Computed values

Ba2V3O9 in P21, -0.5% biaxial strain in the (001) plane / r2SCAN+rVV10 / atomic volume: 14 Å^3/atom [measured: unstrained Ba2V3O9 (P21): volume 14.70 Å³/atom (diffraction)]
Ca2RhGaN in P4/mmm, tetragonal / PET-OMat-S (machine-learned potential) / enthalpy of formation: -0.6 eV per atom
MgAl2GeN4 in I-42m, tetragonal / PBEsol / VRH shear modulus G: 98.64 GPa / aggregate Young's modulus Y (VRH): 250.1 GPa / C11: 262.6 GPa / C12: 129.5 GPa / C13: 149.9 GPa
MgPtPdSn in F-43m, cubic / r2SCAN / total EPC strength λ: 0.720 / electronic MFP λe (T = 300 K): 7.405 nm
GaAl3AsSb3 in P3m1, +2.4% uniaxial strain along [0001], other dimensions held / revM06 / calculated energy gap: 1.6 eV
Ti2Mo2Pt in I4/mmm / PET-OMat-S (machine-learned potential) / enthalpy of formation: -0.5 eV per atom
CuHg2GaS4 in I-4, tetragonal / PBEsol / enthalpy of formation: -0.4 eV per atom
Cu2CrInO4 in C2/m / PBEsol (remark: not the ground state) / bulk modulus B: 152 GPa
Co3Si2 in R-3m, rhombohedral / r2SCAN / ρ: 6.610 g/cm3 / average nearest-neighbor distance: 2.308 Å / lattice constant a: 4.822 Å / c: 17.43 Å / average distance from the Si site to its first coordination shell: 2.364 Å
Mg3Pb3Se5Te in P3m1 / PET-OMAD-S (machine-learned potential) / enthalpy of formation: -0.7 eV per atom
CaMgC4 in Cmmm, orthorhombic / RPA@r2SCAN (remark: doubtful: the cell and its end members may not have kept one structure) / enthalpy of mixing ΔH_mix from the P42/mnm end members MgC2 and CaC2: 6.393 meV per atom
In3AlSbPAs2 in Cm, monoclinic / HSE06 / atomic volume: 28 Å^3/atom
LaAg2Al3 in P6/mmm / r2SCAN / bulk modulus B: 91 GPa
SiAsH in R3m, rhombohedral / HSE06+D3(BJ) / calculated smallest direct gap: 3.544 eV
NbTaSi2C4 in P3m1, trigonal, -1.6% uniaxial strain along [11-20] / HSE06 / atomic volume: 12 Å^3/atom
Cd4ZnSeTe4 in R3m, rhombohedral / Stillinger-Weber (force field) / VRH shear modulus G: 21.68 GPa / aggregate Young's modulus Y (VRH): 56.37 GPa / C11: 80.63 GPa / C12: 33.39 GPa / C13: 29.29 GPa / C33: 78.32 GPa